When rutile germanium(IV) oxide is calculated with r2SCAN meta-GGA, the formation enthalpy is -1.81 eV/atom. As measured, GeO2 (P42/mnm) has a formation enthalpy of -580.1 kJ/mol (298.15 K). When the point defect He_i in Sr2Hf6N9 (space group P-31m, no. 162) is calculated with r2SCAN meta-GGA, the E_bind (single He interstitial) is -0.32 eV, the change in cell volume induced by one extra helium atom is 0.9 Å3 and the difference in total cell magnetic moment (with minus without one interstitial He atom) is 0.00 μ_B. When ThTa4S8 (space group P63/mmc, no. 194) is calculated with r2SCAN meta-GGA, the compression modulus is 93 GPa. We ran r2SCAN+U on LiMg4AlV4O10 (space group C2/m, no. 12) and found that its max. atomic moment is 2.17 μ_B, its spontaneous magnetization is 0.00 T and its ferromagnetic stabilization energy relative to the lowest competing magnetic order is -219 meV per magnetic atom.